Calculated properties

BaZrSb2O8 (space group P-3m1, No. 164) was studied in DFT-PBEsol (remark: doubtful), where its harmonic mean of the directional hole effective masses equals 2.637 m_0. Within MN15-L, SnPbGe2 (space group Pmc21, No. 26) (+1.6% biaxial strain in the (001) plane) is found to have a DOS within ~0.2 eV of E_F of 0.082 states/eV per atom. Within MS-PBEl, Ti4CuAl5 (space group P-6m2, No. 187) is found to have a volume of 16.1 Å³ per atom. manganese(II) metasilicate (space group R-3, No. 148) was studied in PBEsol+SOC, where its maximum spin magnetic moment on a single atom equals 4.354 μ_B and its maximum absolute local orbital moment equals 0.001 μ_B. Within PET-MAD-S 1.6+D3(BJ) (machine-learned potential), LiK2Rb2F5 (space group C2/m) (remark: without LO-TO splitting) is found to have a maximum zone-center phonon frequency (no LO-TO splitting) of 362 cm⁻¹. Within DFT-PBEsol, triclinic CaGe2O5 (+2% biaxial strain in the (100) plane, other dimensions held) (remark: doubtful: two programs disagree under PBEsol) is found to have an E_strained − E_unstrained of 9.223 meV/atom. Measurements on unstrained MgSiN2 (wurtzite-derived orthorhombic, Pna21) find a highest zone-centre phonon of 1026 cm⁻¹ (powder, Raman). Within DFT-PBEsol, orthorhombic magnesium silicon nitride (space group Pna21, No. 33) (+1.6% biaxial strain in the (001) plane, other dimensions held) (remark: without LO-TO splitting) is found to have a maximum zone-center phonon frequency (no LO-TO splitting) of 925 cm⁻¹. Within DFT-PBEsol, MgScCuTe3 (space group P21/m, No. 11) is found to have a minimum optical phonon frequency ω_min at the Γ point (imaginary modes negative) of 27.01 cm⁻¹.